First-principles data

crystal, space group, case, experiment, method, remark, calculated smallest valence-to-conduction band gap at the same k-point [eV]
Ca2 Mo1 O5, "C2, no. 5", pressurized to 6 GPa, -, hybrid DFT (HSE06), -, 4.696
GaIn4As3P2, R3m, at 2 GPa, -, PBE0, -, 1.274
Ag1 Br6 Ca2 Li1, "R3, no. 146", +3% strain applied along the [1-100] axis, -, sX-LDA, -, 4.360
K4 Ni1 S8 Sb2, "P-1, no. 2", -, -, hybrid DFT (HSE06), -, 2.817
ordered MgS₀.₂₅Te₀.₇₅, "R3m, no. 160", -, -, hybrid DFT (HSE06), -, 2.663
tungsten trifluoride, "C2/m, no. 12", -, -, HISS, -, 1.285
gurimite (barium orthovanadate), -, -, "band gap = 3.57 eV (powder, UV-vis diffuse reflectance)", DFT-LDA, -, 3.943
ordered Mg₀.₁₂₅Zn₀.₈₇₅O, "P3m1, no. 156", +3% biaxial strain parallel to (0001), -, MGGAC, -, 1.662
ordered AlI₀.₅Br₀.₅, "C2/m, no. 12", -, -, DFT-LDA, -, 0.583
Ge1 Li1 Os1 V1, "F-43m, no. 216", -, -, PBE0, -, 2.233
Cs2 Sb2 Se1 Te3, "P1, no. 1", -, -, DFT (PBEsol), -, 1.343
YSeCl, F-43m, on the lattice of LaSeCl, -, DFT (r2SCAN), -, 2.893
Sr4YSc7O16, Pm, -, -, B1WC, -, 4.943
Zn4STe3, P3m1, -, -, PBEsol+U, -, 0.599
InSb3Se4Te2, R3m, on the lattice of BiSb3Se4Te2, -, DFT-LDA, -, 0.474
F1 S3 Sb1 Se2, "P1, no. 1", with the lattice vectors of AsSe₂S₃F, -, HSE06+D3(BJ), doubtful: it relaxed to a cell whose proportions differ from the given one's by over 8%, 1.531